First-principles data

According to SOGGA, Y4Cu2ZnGa [R-3m] has an average DOS within approximately ±0.2 eV of the Fermi level of 0.947 states/eV per atom.
According to DFT (PBEsol), monoclinic GdSbO<sub>4</sub> [P2/c, No. 13] has an average distance from the Sb site to its 6 nearest neighbors of 2.025 Å.
At the rSCAN level, monoclinic Cu<sub>4</sub>ZrSnS<sub>6</sub> [Cm, No. 8] shows a calculated minimum vertical band gap of 0.245 eV.
According to DFT (r2SCAN), monoclinic LaYRe<sub>2</sub>CSi<sub>2</sub> [Cm, No. 8] has a density of 8.735 g cm⁻³, an average nearest-neighbor distance ⟨d<sub>NN</sub>⟩ of 2.303 Å, a unit cell dimension a of 11.15 Å, a b-axis lattice constant of 4.074 Å, a c of 7.142 Å and a β angle of the conventional unit cell of 128.5 deg.
At the DFT (r2SCAN) level, rhombohedral Sc<sub>4</sub>Pt<sub>2</sub>PdNi [R-3m, No. 166] (at 12 gigapascals) shows an average DOS within approximately ±0.2 eV of the Fermi level of 0.586 states/eV per atom.
At the DFT (PBEsol) level, CuGaSnSe4 [I-4] shows a heat of formation of -0.40 eV per atom.
At the SevenNet-0+D3(BJ) (machine-learned potential) level, PbFCl-type BiOBr shows a V/N of 20.7 A^3/atom. Experimentally, it has a volume of 20.64 Å³/atom (diffraction).
According to DFT (PBEsol), orthorhombic B<sub>2</sub>PSb [Pmc2<sub>1</sub>, No. 26] (remark: doubtful: the gap is so narrow that the bands may be inverted) has an orientationally averaged effective hole mass (harmonic average) of 0.333 m_e.
According to MACE-MPA-0 (machine-learned potential), CuNbMo14 [Cmmm] (at 8 GPa) has a V/N of 15.3 A^3/atom.
At the DFT (r2SCAN) level, monoclinic Nb<sub>2</sub>NiPt [P2/m, No. 10] shows a unit cell dimension a of 4.927 Å, a b-axis lattice constant of 2.759 Å, a c of 8.960 Å, a density of 11.99 g cm⁻³, an average nearest-neighbor distance ⟨d<sub>NN</sub>⟩ of 2.666 Å and a β angle of the conventional unit cell of 90.40 deg.
According to OFR2, Au3Mg [I4/mmm] (-1% uniaxial strain along [001]) has a V/N of 16.9 A^3/atom. Measurements on unstrained Au3Mg (Cmcm) find a volume of 16.92 Å³/atom (diffraction).
At the DFT (r2SCAN) level, trigonal MgLaCu<sub>2</sub>Sb<sub>2</sub> [P-3m1, No. 164] shows a V/N of 21.7 A^3/atom.